Computed values

Crystal; Symmetry; Case; expt.; Method; Remark; Mean atomic volume [Å3/atom]
Ga3InP3Sb; R3m, #160; -; -; r2SCAN+D4+SOC; -; 23
Cd2Ir3Zr2; R-3m, #166; -2.4% strain applied along the [1-100] axis; -; PET-OMat-S (machine-learned potential); -; 19
Si3N; P6322; -; -; MACE-MPA-0 (machine-learned potential); -; 12
SnHgK2SSe3; Cm, #8; -; -; PET-OMAD-S (machine-learned potential); -; 30
NiRu; P3m1, #156; -; -; r2SCAN+rVV10; -; 12
rock-salt scandium monoselenide; Fm-3m, #225; -; volume = 20.09 Å³/atom (diffraction); DFT-r2SCAN; -; 20
Sn2PbS2Se; Cmc21, #36; -; -; DFT-HSE06; -; 28
RhNaRb2Br6; P-3m1, #164; -; -; DFT-r2SCAN; -; 33
Al2In3P4Sb; Imm2, #44; +0.8% strain applied along the [100] axis; -; SevenNet-0 (machine-learned potential); -; 26
RhAuF4; Cmmm, #65; -; -; SevenNet-l3i5+D3(BJ) (machine-learned potential); doubtful: it relaxed to a cell whose proportions differ from the given one's by over 8%; 16
ZnNiAuLa; R3m, #160; -; -; PET-OMat-S (machine-learned potential); -; 21
CdZnSr2Ba2; Amm2, #38; -; -; DFT-r2SCAN; -; 42
Ta4P4TeSe3; C2, #5; -; -; PET-MAD-S 1.6 (machine-learned potential); -; 18
AlGa4P2As3; R3m, #160; -; -; PET-OMat-S (machine-learned potential); -; 23
V2Ag2MgBaO8; P-3, #147; +1.5% strain applied along the [1-100] axis; -; PET-OMAD-S (machine-learned potential); -; 13
Al2Pt2LaSc; P-3m1, #164; pressurized to 4 GPa; -; DFT-PBEsol; -; 19
PbMgC4N4S4; I-4, #82; -; -; DFT (LDA); doubtful: it relaxed to a cell whose proportions differ from the given one's by over 8%; 17
PbBeGe2P4; I-4, #82; -; -; MACE-MPA-0 (machine-learned potential); -; 22
Pd5MgP; P4/mmm, #123; -; -; PET-OMat-S (machine-learned potential); -; 15
Ba3SrS4; Cmmm, #65; -; -; DFT-r2SCAN; -; 32
MgS; R3m; -; MgS (Fm-3m): volume = 17.61 Å³/atom (diffraction); SG4; -; 22
Sc2O2Se; P-3m1, #164; -2% strain applied along the [0001] axis; -; LC-ωPBE; -; 14
AgMg2BaSi; I4mm, #107; -; -; r2SCAN+SOC; -; 25
LuYLaF3Br6; Cm, #8; -; -; optPBE-vdW; -; 30